DFT results

CaNb2O6 [Pbcn]
functional: GGA-PBEsol
energy of formation: -2.93 eV per atom
lab value: formation enthalpy = -2664 kJ/mol (powder, 298.15 K)

NiAsO3 [No. 162]
functional: r2SCAN+U
density: 4.80 g/cm³
energy above competing phases: 89 meV/atom

KNa2GaS3 [P21/c]
functional: r²SCAN
electronic permittivity: 3.53
lowest optical vibration at Γ: 52 cm⁻¹
highest vibration at Γ, with the longitudinal shift: 409 cm⁻¹
mean frequency of the polar vibrations: 144 cm⁻¹

LaMoO4 [No. 15]
functional: r2SCAN+U
remark: without LO-TO splitting
top optical phonon: 786 cm⁻¹

K3GaF6 (tripotassium hexafluorogallate) [No. 225]
functional: an independent-particle absorption spectrum (r2SCAN, shifted to HSE06's gap)
computed height of the onset of absorption above the band gap: 0.44 eV
birefringence at 589 nm: 0.000
refractive index at 589 nm: 1.40

Ca(N3)2 (calcium diazide) [No. 70]
functional: r2SCAN+rVV10
density: 2.28 g/cm³
energy above competing phases: 74 meV/atom
cohesive energy: 4.69 eV/atom
lab value: density = 2.2 g/cm³

Bi3TiNbO9 (bismuth titanate niobate) [No. 4]
functional: DD-r2SCANH with spin-orbit coupling
computed band gap: 3.92 eV
lab value: Bi3TiNbO9 (Cmc21): band gap = 3.1 eV (undoped)

Nd2Fe12P7 [No. 174]
functional: r²SCAN
energy of formation: -0.51 eV per atom

MgAl10O16 [No. 160]
functional: r²SCAN
density: 3.65 g/cm³
energy above competing phases: 30 meV/atom
cohesive energy: 6.34 eV/atom

Ca4Ru6O19 [No. 197]
functional: r²SCAN
largest atomic moment: 1.34 μB
magnetisation: 0.00 T
lead of parallel spins over the best other order: -164 meV per magnetic atom

double perovskite Ba2NiMoO6 [Fm-3m], temperature: 300
functional: Boltzmann equation in PET-OMat, on a structure that the potential relaxed and DFT didn't
mean width of the phonons, as a share of their frequency, at 300 K by the Boltzmann equation in a learned potential: 1.67 %
share of the lattice thermal conductivity that is tunnelling between modes at 300 K by the Boltzmann equation in a learned potential: 5.01 %
share of the heat-carrying phonons' scattering that is by four-phonon collisions at 300 K by the Boltzmann equation in a learned potential: 7.6 %
free path beyond which half of the heat is carried at 300 K by the Boltzmann equation in a learned potential: 24.5 nm

Th4Os2Br3 [No. 164]
functional: vdW-DF-cx
energy of formation: -0.94 eV per atom

Ca3ZnS4 [P-43m]
functional: r²SCAN
energy of formation: -1.79 eV per atom

Ti2GeC MAX phase [No. 194]
functional: phonons alone in r2SCAN, at 300 K
mean free path of electrons at 300 K in r2SCAN: 7.4 nm

Nd3N2 (10-12) surface [No. 164]
functional: r²SCAN
work function: 2.63 eV

Na3GeTaSi3O12 [No. 9]
functional: a fit to the RPA's screening (on r2SCAN's bands)
inverse range of the screening: 1.35 Å⁻¹

Cd3Te2S [P3m1]
functional: phonons at Γ and the response to a field (r2SCAN+rVV10)
static permittivity, as AMSET was given it: 10.6
polar phonon's effective energy: 25 meV

Nb3Te2 (001) surface [No. 139]
functional: r2SCAN+rVV10
surface energy: 0.24 J/m²

K2Zr2O5 [No. 52]
functional: r2SCAN+rVV10
shear modulus: 44 GPa
Young's modulus: 113 GPa

ordered CdSe0.8S0.2 [No. 156]
functional: r2SCAN+rVV10
lattice thermal conductivity in its best direction at 300 K by the Boltzmann equation in r2SCAN: 4.78 W/(m K)

pyrite-type CdS2
functional: r2SCAN+rVV10
energy of formation: -0.50 eV per atom

Mg3Al2Se6 [No. 146]
functional: HSE
lattice thermal conductivity along a at 300 K by the Boltzmann equation in HSE06: 4.46 W/(m K)
lattice thermal conductivity along b at 300 K by the Boltzmann equation in HSE06: 4.46 W/(m K)
lattice thermal conductivity along c at 300 K by the Boltzmann equation in HSE06: 4.55 W/(m K)
free path beyond which half of the heat is carried at 300 K by the Boltzmann equation in HSE06: 84.7 nm
mean lattice thermal conductivity with one isotope of each element at 300 K by the Boltzmann equation in HSE06: 4.58 W/(m K)
share of the heat-carrying phonons' scattering that is by four-phonon collisions at 300 K by the Boltzmann equation in HSE06: 8.5 %

NiAuGe2 [No. 164]
functional: r²SCAN
volume: 16.2 Å³ per atom

PaOI2 [No. 160]
functional: r2SCAN+rVV10
free path beyond which half of the heat is carried at 300 K by the Boltzmann equation in r2SCAN: 27.4 nm
share of the heat-carrying phonons' scattering that is by four-phonon collisions at 300 K by the Boltzmann equation in r2SCAN: 10.4 %